DFT results

We ran HSE06 on Zn2CrS4 (Aem2) and found that its largest spin moment on one atom is 2.462 μB. We ran PBEsol+U on CrF$_{6}$Hf (I4/mmm) (antiferromagnetic order between adjacent (101) planes) and found that its largest spin moment on one atom is 3.727 μB. When CrInPt$_{2}$ (P4/mmm) (under biaxial strain of -2.4% in the (001) plane) is calculated with LDA, the largest spin moment on one atom is 3.273 μB. We ran HSE06 on GaO$_{3}$V (R3c) and found that its largest spin moment on one atom is 1.878 μB. When monoclinic O8RhSSe (Cm) (external pressure of 8 GPa) is calculated with LDA, the largest spin moment on one atom is 0.488 μB. When BiCr$_{2}$Te$_{6}$ (P$\bar{3}$1m) (ferromagnetic) is calculated with HSE06, the largest spin moment on one atom is 3.158 μB. When C$_{10}$H$_{24}$Cu$_{2}$N$_{4}$O$_{8}$ (P$\bar{1}$) is calculated with LDA (remark: not the ground state), the largest spin moment on one atom is 0.000 μB. When Cd$_{2}$Cu$_{2}$MgO$_{5}$ (Cm) is calculated with HISS (remark: not the ground state), the largest spin moment on one atom is 0.782 μB. When CsFeLiS$_{2}$ (Cmme) (magnetic configuration: parallel) is calculated with HSE06, the largest spin moment on one atom is 3.446 μB. When FeO$_{4}$Sb (I4$_{1}$md) (antiferromagnetic order between adjacent (001) planes) is calculated with SCAN, the largest spin moment on one atom is 4.096 μB. When Ba$_{2}$MnO$_{6}$Te (I4/mmm) is calculated with HSE06 (remark: not the ground state), the largest spin moment on one atom is 4.419 μB. When Ba2MnO6Te (Fm-3m) is measured, the ordered moment is 4.34 μB (for Mn, 2.1 K, neutron powder diffraction). We ran PBEsol on MnNa$_{2}$O$_{8}$P$_{2}$Pb (P$\bar{3}$m1) and found that its largest spin moment on one atom is 4.477 μB.